Calculated properties

crystal; symmetry; system; method; remark; volume per atom [A^3/atom]; measured
HfZr3Ti3Sn; P3m1; -; r2SCAN; -; 20.6; -
L12 AgCu3; -; -; EAM (force field); -; 13.5; -
TiTaSe4; C2/m; -; rev-vdW-DF2; -; 21.7; -
In2S4Sr; I422; -; PBEsol; -; 25.2; In2S4Sr (Fddd): volume = 25.66 Å³/atom (diffraction)
CuNiPt10; P2/m; -; PET-OMat-S (machine-learned potential); -; 15.2; -
TaW2Cu; Fm-3m; -; PET-OMat-S (machine-learned potential); -; 15.8; -
C2SiTi6; P-6; -; PET-MAD-S 1.6 (machine-learned potential); -; 12.9; -
N2NaV; Fd-3m; -; PET-MAD-S 1.6 (machine-learned potential); -; 17.1; -
Co4Pt3; I4/mmm; -; PBEsol; -; 12.6; -
Sc3CuZn2CdSi2; Amm2; -; PET-MAD-S 1.6 (machine-learned potential); -; 17.0; -
L12 GeNi3; -; at 9 GPa; PBEsol; -; 10.6; -
BeHgSe4Sn2; P2/m; -; PBEsol; -; 22.4; -
PdPt5Ta4; P4/mmm; -; EAM (force field); doubtful: it relaxed to a cell whose proportions differ from the given one's by over 8%; 16.2; -
BaNi2Si; P63/mmc; -; HISS; -; 19.4; -
CGaTi3; Pm-3m; -; vdW-DF; -; 15.0; -
FePTe; P21/c; -; HSE06; -; 16.3; -
C8H12O4; P-1; at 4 GPa; r2SCAN+D3(BJ)-ATM; -; 6.9; C8H12O4 (P-1) at ambient pressure: volume = 8.83 Å³/atom (296 K, diffraction)
Cd3S3TeZn; P3m1; at 3 GPa; SG4; -; 24.2; -
O8TiZr3; I-42m; +1.6% biaxial strain in the (001) plane; HSE06; -; 11.2; -
Cd4GeHfO8; C2/m; -; r2SCAN; -; 13.5; -
FeO6Sr2W; Fm-3m; -; PBEsol; -; 12.3; FeO6Sr2W (P21/c): volume = 12.57 Å³/atom (diffraction)
ClHfI3; P63mc; -; LDA; -; 39.5; -
HfO6Si2; C222; at 10 GPa; PBEsol; -; 15.3; -
Hf5N4; I4/m; -2.4% biaxial strain in the (110) plane; CHGNet 0.3.0 (machine-learned potential); -; 12.6; -